First-principles data

Q: What does MACE-MPA-0+D3(BJ) (machine-learned potential) give for AgCl in P63mc?
A: The shear modulus (Hill average) is 0.49 GPa, the Young's modulus (Hill average) is 1.46 GPa, the elastic constant C11 is 35.81 GPa, the elastic constant C12 is 35.13 GPa, the elastic constant C13 is 35.35 GPa and the elastic constant C33 is 39.48 GPa.
Measurements on AgCl (Fm-3m) find a Young's modulus of 19.99 GPa (single crystal). Measurements on AgCl (rock salt, Fm-3m) find a shear modulus of 8.1 GPa (300 K, Hill average of single-crystal constants, ultrasonic pulse).

Q: What does PBE give for rutile SnO2 in P42/mnm?
A: The shear modulus (Hill average) is 84.25 GPa, the Young's modulus (Hill average) is 217.2 GPa, the elastic constant C11 is 209.4 GPa, the elastic constant C12 is 140.3 GPa and the elastic constant C13 is 127.8 GPa.
In experiments on it, the shear modulus is 101.8 GPa (single crystal, average of measured elastic constants), the Young's modulus is 263 GPa (298 K), the C11 is 261.7 GPa (cassiterite (rutile structure), 298 K), the C12 is 177.2 GPa (cassiterite (rutile structure), 298 K) and the C13 is 156 GPa (single crystal, ultrasonic pulse superposition).

Task: estimate the MACE-MPA-0 (machine-learned potential) result for Cs3NbO8 in I-42m.
Answer: shear modulus (Hill average) 12.34 GPa, Young's modulus (Hill average) 32.73 GPa, elastic constant C11 58.52 GPa, elastic constant C12 20.77 GPa, elastic constant C13 17.95 GPa and elastic constant C33 52.11 GPa

Q: What does PET-OMat-S (machine-learned potential) give for cubic Sc3SnN in Pm-3m?
A: The shear modulus (Hill average) is 66.79 GPa, the Young's modulus (Hill average) is 164.8 GPa, the elastic constant C11 is 196.0 GPa, the elastic constant C12 is 56.69 GPa, the elastic constant C44 is 64.95 GPa and the Poisson's ratio (Hill average) is 0.234.

Q: What does LDA give for hexagonal BP in P63/mmc (remark: doubtful)?
A: The shear modulus (Hill average) is 51.30 GPa, the Young's modulus (Hill average) is 125.5 GPa, the elastic constant C11 is 430.9 GPa, the elastic constant C12 is 125.1 GPa, the elastic constant C13 is 0.05 GPa and the elastic constant C33 is 27.21 GPa.
Experiment gives BP (F-43m) a shear modulus of 136 GPa and a Young's modulus of 362 GPa (polycrystal, nanoindentation).

Task: estimate the SevenNet-l3i5 (machine-learned potential) result for orthorhombic Zn7S3Se2Te2 in Imm2.
Answer: shear modulus (Hill average) 21.35 GPa and Young's modulus (Hill average) 56.96 GPa

Task: estimate the PET-OMat-S+D3(BJ) (machine-learned potential) result for trigonal Zn2Cl3Br in P3m1.
Answer: shear modulus (Hill average) 11.70 GPa, Young's modulus (Hill average) 30.51 GPa, elastic constant C11 69.68 GPa, elastic constant C12 31.99 GPa, elastic constant C13 9.19 GPa and elastic constant C33 27.76 GPa

Q: What does MACE-MPA-0 (machine-learned potential) give for tetragonal Cs3BrI2 in P4/mmm?
A: The shear modulus (Hill average) is 5.20 GPa, the Young's modulus (Hill average) is 13.35 GPa, the elastic constant C11 is 21.38 GPa, the elastic constant C12 is 4.41 GPa, the elastic constant C13 is 4.72 GPa and the elastic constant C33 is 22.77 GPa.